DFT results

Compound & Symmetry & Case & Method & Remark & Result \\
\hline
monoclinic CdAl$_{2}$Br$_{8}$ & Pc & - & a hybrid's calculation of manganese's light (HSE06 ΔSCF on r²SCAN+U's structure, scaled to measurement) & - & luminescence energy of divalent manganese 2.08 eV \\
Na2ZnGeO4 & Pc & - & HSE06 hybrid DFT & - & enthalpy of formation -1.79 eV/atom \\
monoclinic TiNb$_{12}$Se$_{25}$ & Pm & - & r²SCAN+rVV10 & - & enthalpy of formation -1.00 eV/atom \\
MgRhO3 & R-3 & - & r2SCAN meta-GGA & - & cell volume per atom 10.4 Å3/atom \\
monoclinic K$_{2}$Ba$_{6}$Ge$_{4}$Te$_{5}$ & C2 & (101) face & r²SCAN+rVV10 & - & E$_{surf}$ 0.47 J/m² \\
triclinic Er$_{10}$ZrCoNi$_{7}$Bi$_{11}$ & P1 & (100) face & RPBE & - & RPBE ΔE$_{ads}$(*C) 3.12 eV \\
Sr2Mg12Mn4Rh9Pd8 & P-3m1 & orbitals: Mg Mn Pd Rh Sr & r²SCAN+rVV10 & - & monolayer ionization potential 2.63 eV; vacuum-level shift from one side of a freestanding layer to the other 0.00 eV; calculated ΔE$_{g}$ (free-standing 1L − bulk) 0.00 eV; total magnetic moment per area of an isolated single layer 0 μB per nm²; E$_{exf}$ per unit area 35.7 meV/Å² \\
monoclinic Ca$_{10}$VO$_{4}$(PO$_{4}$)$_{5}$F$_{2}$ & Pm & - & HSE06 hybrid DFT & - & calculated E$_{g}$ (direct) 5.65 eV \\
orthorhombic ZnBrCl & I2$_{1}$2$_{1}$2$_{1}$ & - & r2SCAN meta-GGA & - & enthalpy of formation -1.21 eV/atom \\
tetragonal Cs$_{3}$Sr$_{2}$Ta$_{3}$O$_{10}$ & I4/m & - & r²SCAN+rVV10 & - & D$_{calc}$ 4.91 g/cm3; energy relative to competing phases 1 meV per atom; cohesion energy 6.24 eV/atom; Fermi-level density of states 0.15 per eV per atom \\
monoclinic LiSrBiMoO$_{6}$ & P2$_{1}$ & - & r2SCAN meta-GGA & - & D$_{calc}$ 6.19 g/cm3; energy relative to competing phases 65 meV per atom; cohesion energy 5.07 eV/atom \\
stannite Cu$_{2}$MgSnS$_{4}$ & - & - & r²SCAN+rVV10 & - & enthalpy of formation -0.74 eV/atom \\
Tl7Ru8O28 & R-3m & - & r2SCAN meta-GGA & the magnetic order is undecided & maximum local magnetic moment 1.26 μB; saturation magnetization 0.00 T; unsigned degree of spin polarisation at E$_{F}$ 6 %; energy of the lowest non-ferromagnetic order relative to the ferromagnetic state -28 meV per magnetic atom \\
Ba4Ti11O26 & P1 & - & r2SCAN meta-GGA & - & net magnetization 0.00 μB per atom \\
tetragonal CaRuGe & P4/nmm & - & r2SCAN meta-GGA & - & enthalpy of formation -0.60 eV/atom \\
tetragonal CaSnF$_{6}$ & P4$_{2}$/mcm & - & r²SCAN+rVV10 & - & net magnetization 0.00 μB per atom \\
cubic Cu$_{4}$In$_{4}$PTe$_{7}$ & F$\bar{4}$3m & - & r2SCAN meta-GGA & - & K$_{0}$ 52 GPa \\
tetragonal ordered BeTe$_{0.5}$Se$_{0.5}$ & I$\bar{4}$2d & - & r2SCAN meta-GGA & - & net magnetization 0.00 μB per atom \\
Nb2Fe2GeSi & Pmc21 & - & r2SCAN meta-GGA & - & modulus of rigidity 95 GPa; modulus of elasticity in tension 241 GPa \\
rhombohedral Fe$_{4}$CoGa$_{2}$ & R$\bar{3}$m & - & r2SCAN meta-GGA & - & mean formation energy of a set of vacancies 0.70 eV \\
monoclinic CsRbSiTe$_{3}$ & P2$_{1}$/c & - & r²SCAN+rVV10 & - & enthalpy of formation -0.80 eV/atom \\
hexagonal Sc$_{2}$Fe$_{3}$Al & P6$_{3}$/mmc & (0001) face & r2SCAN meta-GGA & - & E$_{vac}$ − E$_{F}$ 3.38 eV \\
trigonal YbMg$_{2}$N$_{2}$ & P$\bar{3}$m1 & - & r2SCAN meta-GGA & - & D$_{calc}$ 6.40 g/cm3; energy relative to competing phases 116 meV per atom; cohesion energy 3.99 eV/atom \\
tetragonal MnIr$_{4}$ & I4/m & - & r2SCAN meta-GGA & - & maximum local magnetic moment 3.54 μB; saturation magnetization 0.00 T; unsigned degree of spin polarisation at E$_{F}$ 0.00 %; energy of the lowest non-ferromagnetic order relative to the ferromagnetic state -109 meV per magnetic atom \\